Simulation summary

Calculations on RbCl [No. 221] with PBE yield a volume per atom of 32.0 A^3/atom. Measurements on RbCl (Fm-3m) find a volume of 35.60 Å³/atom (diffraction). With LDA, we obtain for wurtzite BeO a volume per atom of 6.7 A^3/atom. In the lab, BeO (P63mc) shows a volume of 6.90 Å³/atom (diffraction). Calculations on TiSi2C3 [No. 119] with PBEsol yield a volume per atom of 11.2 A^3/atom. Calculations on FeSi-type PtAl (at 1.5 GPa) with r²SCAN yield a volume per atom of 14.4 A^3/atom.